Calculated properties

PBE gives perovskite yttrium chromite (spins antiparallel between neighbouring (001) planes) a calculated E_g (direct) of 1.350 eV.

PET-OMAD-S (machine-learned potential) gives HgSnNAs [R3m] a stiffness matrix element C11 of 62.47 GPa, a stiffness matrix element C12 of 79.27 GPa, a stiffness matrix element C13 of 68.20 GPa, a stiffness matrix element C33 of 109.5 GPa and a stiffness matrix element C44 of 4.02 GPa.

Experimentally, unstrained Sb2SeTe2 (rhombohedral tetradymite-type, R-3m) has a highest zone-centre phonon of 168 cm⁻¹ (300 K, polarised micro-Raman). PBE+D3(BJ) gives tetradymite-type Sb2SeTe2 [R-3m] ((0001) in-plane biaxial strain of +1.5%) (remark: without LO-TO splitting) an ω_max(Γ) of 175 cm⁻¹.

PBE+U predicts that Ba3HgCrO6 [C2/c] has a lattice parameter a of 10.08 Å, a b lattice parameter of 10.19 Å, a cell parameter along the c axis of 7.034 Å and a lattice angle β of the conventional cell of 91.90 degrees.

PBE gives MgCdZn2O4 [Amm2] (uniaxial strain ∥ [010]: +1.5%) a volume per atom of 14.1 Å³ per atom.

PBE+U gives Ba2WVO6 [Fm-3m] a ΔH_f of -2.83 eV atom⁻¹.

PBE gives SnWO5 [I4mm] an electron effective mass m* of 1.03 m0.

PBEsol gives InGaPSb [Pmm2] (+2% biaxial strain in the (001) plane, other dimensions held) a strain-induced change in total energy of 7.951 meV atom⁻¹ and an average in-plane stress (tensile positive) of 2.342 GPa.

PET-MAD-S 1.6 (machine-learned potential) predicts that Rb4SnS4 [P-43m] has a Voigt–Reuss–Hill shear modulus of 10.70 GPa, a modulus of elasticity (Hill average) of 26.56 GPa, a stiffness matrix element C11 of 37.91 GPa, a stiffness matrix element C12 of 6.70 GPa and a stiffness matrix element C44 of 8.28 GPa.

r2SCAN gives Mg4SnSiO8 [F-43m] a calculated E_g (direct) of 3.963 eV.

In the lab, unstrained AlSb (F-43m) shows a volume of 28.86 Å³/atom (diffraction). r2SCAN+D3(BJ) gives wurtzite aluminum antimonide (uniaxial strain ∥ [0001]: -2.25%) a volume per atom of 28.5 Å³ per atom.

MEAM (force field) predicts that FeCoNi [P3m1] (uniaxial strain ∥ [0001]: +1%) has a strain-induced change in total energy of 0.893 meV atom⁻¹ and a uniaxial stress (tension positive) of 2.539 GPa.

PBEsol predicts that zinc pyroarsenate (Zn2As2O7) [C2/m] has an average nearest-neighbor distance at the 6-coordinate Zn site of 2.109 Å.

PBEsol+D3 gives a sheet of As2S3 (+2% uniaxial strain in its plane, at right angles to a shortest lattice vector, other dimensions held) a calculated E_g (direct) of 2.087 eV.

CHGNet 0.3.0 (machine-learned potential) gives AlGa2N3 [I-4m2] a volume per atom of 11.3 Å³ per atom.

SevenNet-0 (machine-learned potential) gives CdZnO2 [R-3m] a Θ_D (elastic) of 320.2 K.